We ran HSE06 hybrid DFT on Al8C2S7O (Cm) (-1.5% biaxial strain in the (010) plane) and found that its theoretical minimum direct band gap is 3.195 eV, its energy relative to the unstrained structure is 3.123 meV atom⁻¹ and its average in-plane normal stress (+ tensile, − compressive) is -1.747 GPa.
When SeO (Ama2) is calculated with HSE06+D3(BJ), the theoretical minimum direct band gap is 1.265 eV.
We ran GGA-PBEsol on LaBa2SbO6 (Fm-3m) (on the lattice of Ba2DySbO6) and found that its theoretical minimum direct band gap is 4.507 eV.
We ran HSE06+D3 on CB4Cl6O (R3m) and found that its theoretical minimum direct band gap is 5.484 eV and its reciprocal of the direction-averaged inverse hole effective mass is 4.348 m₀.
We ran GGA-PBEsol on MoCs3O3Br3 (R3) and found that its theoretical minimum direct band gap is 2.704 eV.
In experiments on Mg0.5Zn0.5O (alloy, P63mc), the band gap is 4.5 eV (film). We ran HSE06 hybrid DFT on ordered Mg0.5Zn0.5O (P3m1) (+3% uniaxial strain along [11-20]) and found that its theoretical minimum direct band gap is 3.437 eV.
We ran GGA-PBEsol on Hf2PbSrO6 (Imm2) (-1.5% biaxial strain in the (100) plane) and found that its theoretical minimum direct band gap is 3.601 eV.
We ran WC on ScS2 (C2/m) and found that its theoretical minimum direct band gap is 1.575 eV.
When ZrCdSi2O7 (C2) is calculated with QSGW, the theoretical minimum direct band gap is 7.357 eV and the optical transition energy (median) is 14.16 eV.
When Ge2S3H2 (R-3) (at 4.5 GPa) is calculated with r2SCAN+D3(BJ), the theoretical minimum direct band gap is 2.460 eV.
We ran PBEsol+D3(BJ) on SnSeO5 (C2/c) (at 6 GPa) and found that its theoretical minimum direct band gap is 2.161 eV.
When BI3 (boron triiodide) (P63/m) (at 8 GPa) is calculated with B3LYP, the theoretical minimum direct band gap is 3.142 eV.